Benchmark for RbLi2(IO3)3 (P21/c)

Volume: calculated: DFT-r2SCAN 16.21 Å³/atom | experiment: 16.27 Å³/atom (diffraction)